First-principles data

crystal; space group; system; functional; remark; result; expt.
rhombohedral Pd₂Te₃; R3̄, no. 148; V_Pd× defect (8-fold site), 40-atom simulation cell, Pd-rich chemical potentials; PBEsol; doubtful; defect formation energy 0.4 eV; -
PbAl2O4; Ama2; -; r2SCAN; -; "density 5.424 g/cm³; mean distance to the nearest neighbour 1.831 Å; lattice constant a 8.470 Å; lattice constant b 9.246 Å; lattice constant c 5.084 Å; mean distance from Pb to its 8 nearest neighbours 2.800 Å"; "a = 8.458, b = 9.234, c = 5.07 Å (diffraction, on the paper's own axes); PbAl2O4 (P21): density = 5640 kg/m³"
tetragonal Hf₄NiSi; P4/mcc, no. 124; -; v2-sregTM; -; density of states within about 0.4 eV of the Fermi level 0.947 states/eV per atom; -
monoclinic SrPb₂Te₃; C2/m, no. 12; -; GLLB-SC; doubtful; hole mass (harmonic mean over directions) 0.227 m_e; -
tetragonal Ni₈BC₃; P422, no. 89; -; HSE06; -; computed band gap 0.0 eV; -
orthorhombic ordered CdS₀.₆Se₀.₄; Immm, no. 71; -; SCAN+rVV10; doubtful: it includes the strain energy of another functional's geometry; energy of formation -0.7 eV per atom; -
triclinic MgCd₂Sn₃O₆; P1, no. 1; In_Cd defect (site 1 of 2), 1 in every 4 substituted; rVV10; doubtful: it relaxed to a cell whose proportions differ from the given one's by over 8%; substitution energy 0.4 eV; -
Ga2SeTe2; Cc; As substituting for Se, 1 in 6; r²SCAN+D3(BJ)-ATM; -; "net spin moment of the cell 1 μB; largest spin moment on one atom 0.412 μB"; -
Ba4PdAu; C2/c; (001) surface, 12.7 Å film; r²SCAN+rVV10; -; density of states within about 0.2 eV of the Fermi level 0.851 states/eV per atom; -
Cs2NbCl4I2; I4/mmm; (100) surface, 3.9 Å film; PBEsol; -; surface energy 0.1 J/m²; -
triclinic Au₅GaSn₄; P1, no. 1; Sn_Au× defect (site 5 of 5), 30 atoms per supercell, pure elements as reference; PET-OMat-S (machine-learned potential); -; defect formation energy 0.6 eV; -
hexagonal La₃Pd₂CuIn₃; P6̄2m, no. 189; -; r2SCAN; -; energy of formation -0.8 eV per atom; -
rhombohedral B₄P₂AsSb; R3m, no. 160; V_As× defect, 72-atom host supercell; r²SCAN+D3(BJ)-ATM; -; "net spin moment of the cell 0.996 μB; largest spin moment on one atom 0.260 μB"; -
AgCrTiS4; I212121; neutral Ag vacancy, 28-atom cell; PBEsol; doubtful: the moment doesn't fit the electron count, so bands are partly filled on this k-mesh; "net spin moment of the cell 11.11 μB; largest spin moment on one atom 2.600 μB"; -
ZnTiF6; Fm-3m; neutral Ti interstitial, 32-atom cell; r2SCAN; -; largest shift of a host atom 0.229 Å; -
rhombohedral SnGeSi₁₂; R3m, no. 160; Si_Sn× defect, 56-atom host supercell; r2SCAN; -; "mean outward shift of the defect site's first shell of neighbours -0.163 Å; largest shift of a host atom 0.196 Å"; -